- HfZrTiS6 (space group Cm), -1.2% uniaxial strain along [010]: HSE06+D3(BJ) calculated band gap 1.3 eV
- Mg3BN3 (space group P4/mmm, #123), -1.2% [001] uniaxial strain: r²SCAN lowest optical phonon at the zone centre (negative if imaginary) 152.6 cm⁻¹, mean lattice thermal conductivity at 300 K 16.50 W/(m K), lattice thermal conductivity across the c axis at 300 K 19.48 W/(m K), mean lattice thermal conductivity at 300 K with a single isotope of each element 17.04 W/(m K)
- CuAu-ordered CuInS2 (space group P-4m2): HSE06 calculated smallest direct gap 1.156 eV [observed: CuInS2 (chalcopyrite, I-42d): band gap 1.5 eV (298 K)]
- KTlO2 (space group R-3m, #166): optB88-vdW (remark: without LO-TO splitting) top optical phonon 418 cm⁻¹
- La2STeH2 (space group P-3m1, #164): optPBE-vdW volume 21 Å³ per atom
- ScAgCuGa (space group F-43m): GGA-PBEsol (remark: without LO-TO splitting) top optical phonon 237 cm⁻¹
- Be3Hg2ZnS6 (space group P3m1, #156), -3.6% biaxial (0001) strain at constant perpendicular cell length: PBEsol+D3 calculated band gap 0.0 eV
- LaYBi2 (space group R-3m, #166), -0.5% (10-10) biaxial strain: mBEEF density of states within about 0.2 eV of the Fermi level 0.126 states/eV per atom
- Co2NbSi3 (space group P-4m2, #115): GGA-PBEsol bulk modulus 193 GPa
- wurtzite GaP (space group P6_3mc, #186): r2SCAN+D3(BJ)-ATM (remark: without LO-TO splitting) top optical phonon 380 cm⁻¹ [observed: GaP (zinc blende, F-43m): highest zone-centre phonon 367 cm⁻¹ (Raman spectroscopy)]
- SrCaSn2Te3S (space group Pm, #6): r²SCAN density 4.923 g/cm³, mean distance to the nearest neighbour 2.949 Å, lattice constant a 7.804 Å, lattice constant b 4.485 Å, lattice constant c 7.880 Å, β of the conventional cell 107.5 °
- LuO2 (space group C2/m, #12): MS0 (remark: doubtful: it includes the strain energy of another functional's geometry) energy of formation -3.2 eV per atom